Calculated properties

PET-OMat-S (machine-learned potential) predicts that strontium neodymium vanadium oxide (SrNdV2O5) (space group P4/mmm, #123) has a Hill-averaged shear modulus GH of 52.86 GPa, a polycrystalline Young's modulus (Hill) of 140.3 GPa, an elastic stiffness c11 of 224.8 GPa, an elastic stiffness c12 of 162.6 GPa, an elastic stiffness c13 of 75.87 GPa and an elastic stiffness c33 of 179.2 GPa. DFT-LDA gives wurtzite InP (space group P63mc) a Hill-averaged shear modulus GH of 33.39 GPa, a polycrystalline Young's modulus (Hill) of 86.52 GPa, an elastic stiffness c11 of 118.7 GPa, an elastic stiffness c12 of 51.83 GPa and an elastic stiffness c13 of 39.03 GPa. When InP (F-43m) is measured, the shear modulus is 34.3 GPa (isotropic average of measured elastic constants) and the Young's modulus is 86 GPa. GFN1-xTB (tight binding) gives face-centered cubic Ag a Hill-averaged shear modulus GH of 21.96 GPa, a polycrystalline Young's modulus (Hill) of 61.86 GPa, an elastic stiffness c11 of 130.5 GPa, an elastic stiffness c12 of 103.2 GPa, an elastic stiffness c44 of 30.19 GPa and a νH of 0.408. Experimentally, it has a shear modulus of 28 GPa (approximate), a Young's modulus of 79 GPa (polycrystal, 291 K, worked, static or longitudinal vibrations), a C11 of 120 GPa (fcc, single crystal, 298 K), a C12 of 89.7 GPa (single crystal, 293 K, isothermal), a C44 of 43.7 GPa (single crystal, 293 K, isothermal) and a Poisson's ratio of 0.367 (293 K, isotropic aggregate). EAM (force field) predicts that the Ni-Ag compound Ni3Ag4 (space group I4/mmm, #139) has a Hill-averaged shear modulus GH of 37.35 GPa, a polycrystalline Young's modulus (Hill) of 100.8 GPa, an elastic stiffness c11 of 163.1 GPa, an elastic stiffness c12 of 66.07 GPa, an elastic stiffness c13 of 102.9 GPa and an elastic stiffness c33 of 138.0 GPa. SevenNet-l3i5 (machine-learned potential) gives barium silicide (Ba3Si2) (space group P43212, #96) a Hill-averaged shear modulus GH of 8.53 GPa, a polycrystalline Young's modulus (Hill) of 23.04 GPa, an elastic stiffness c11 of 37.92 GPa, an elastic stiffness c12 of 16.09 GPa, an elastic stiffness c13 of 21.05 GPa and an elastic stiffness c33 of 39.63 GPa. r2SCAN+rVV10 gives PbGeO3 (space group Cmcm, #63) a Hill-averaged shear modulus GH of 71.58 GPa, a polycrystalline Young's modulus (Hill) of 179.9 GPa and a νH of 0.256. DFT-LDA gives 4H-Ge (space group P63/mmc, #194) a Hill-averaged shear modulus GH of 53.81 GPa, a polycrystalline Young's modulus (Hill) of 129.7 GPa, an elastic stiffness c11 of 149.7 GPa, an elastic stiffness c12 of 39.16 GPa, an elastic stiffness c13 of 28.11 GPa and an elastic stiffness c33 of 169.2 GPa. In the lab, Ge (Fd-3m) shows a shear modulus of 55.3 GPa and a Young's modulus of 129 GPa. DFT (PBE) predicts that zinc-blende GaSb has a Hill-averaged shear modulus GH of 29.20 GPa, a polycrystalline Young's modulus (Hill) of 71.74 GPa, an elastic stiffness c11 of 71.48 GPa, an elastic stiffness c12 of 30.31 GPa, an elastic stiffness c44 of 36.91 GPa and a νH of 0.229. As measured, it has a shear modulus of 35.4 GPa (zincblende, isotropic polycrystal average), a Young's modulus of 85 GPa (polycrystal, 298 K), a C11 of 88.34 GPa (single crystal, 300 K), a C12 of 40.3 GPa (cubic), a C44 of 43.24 GPa (single crystal, 293 K, ultrasonic) and a Poisson's ratio of 0.31 (zincblende). MACE-MPA-0 (machine-learned potential) predicts that Ni2SiAs (space group Pmn21) has a Hill-averaged shear modulus GH of 57.93 GPa and a polycrystalline Young's modulus (Hill) of 154.0 GPa. r2SCAN meta-GGA predicts that BaSeS (space group Cc, #9) has a Hill-averaged shear modulus GH of 13.18 GPa and a polycrystalline Young's modulus (Hill) of 35.13 GPa. PET-OMat-S (machine-learned potential) gives the Pd-Ag-Sn compound PdAgSn8 (space group C222, #21) a Hill-averaged shear modulus GH of 11.78 GPa and a polycrystalline Young's modulus (Hill) of 32.52 GPa. PET-MAD-S 1.6 (machine-learned potential) gives hafnium titanium nitride (HfTiN2) (space group P4/nmm, #129) a Hill-averaged shear modulus GH of 138.9 GPa, a polycrystalline Young's modulus (Hill) of 346.4 GPa, an elastic stiffness c11 of 424.9 GPa, an elastic stiffness c12 of 204.3 GPa, an elastic stiffness c13 of 88.42 GPa and an elastic stiffness c33 of 447.1 GPa. MACE-MPA-0 (machine-learned potential) gives InGaPSb (space group R3m) (at 3 GPa) a Hill-averaged shear modulus GH of 25.65 GPa, a polycrystalline Young's modulus (Hill) of 68.60 GPa, an elastic stiffness c11 of 110.8 GPa, an elastic stiffness c12 of 53.35 GPa, an elastic stiffness c13 of 44.46 GPa and an elastic stiffness c33 of 126.0 GPa. EAM (force field) gives the Ti-Ta-Mo compound TiTaMo2 (space group Imm2, #44) a Hill-averaged shear modulus GH of 84.37 GPa, a polycrystalline Young's modulus (Hill) of 220.7 GPa, a νH of 0.308, a polycrystalline longitudinal elastic wave velocity vl of 5.369 km s⁻¹, a polycrystalline transverse sound velocity of 2.830 km s⁻¹ and a Debye characteristic temperature from elastic data of 369.4 K. PET-OMAD-S (machine-learned potential) gives gallium arsenide (GaAs) (space group P63mc, #186) (on the lattice of InAs) a Hill-averaged shear modulus GH of 27.77 GPa, a polycrystalline Young's modulus (Hill) of 57.10 GPa, an elastic stiffness c11 of 58.63 GPa, an elastic stiffness c12 of 3.57 GPa, an elastic stiffness c13 of -1.60 GPa and an elastic stiffness c33 of 63.41 GPa. Experiment gives unstrained GaAs (F-43m) a shear modulus of 46.6 GPa and a Young's modulus of 117 GPa. PET-MAD-S 1.6 (machine-learned potential) gives Mg2Cd4SeTe5 (space group Pmm2, #25) a Hill-averaged shear modulus GH of 12.23 GPa, a polycrystalline Young's modulus (Hill) of 33.16 GPa, a νH of 0.356, a polycrystalline longitudinal elastic wave velocity vl of 3.302 km s⁻¹, a polycrystalline transverse sound velocity of 1.563 km s⁻¹ and a Debye characteristic temperature from elastic data of 162.3 K.